First-principles data

[r²SCAN] O3-CoLiO2: volume = 8 Å³ per atom [experiment: volume = 8.04 Å³/atom (298 K, diffraction)]
[r²SCAN] CoRe3Er2 (space group P63/mmc): volume = 18 Å³ per atom